## monoclinic AlTaO$_{4}$ (C2/m)
PET-OMAD-S (machine-learned potential) results
volume: 11.8 A^3/atom
experiment: volume = 11.73 Å³/atom (diffraction)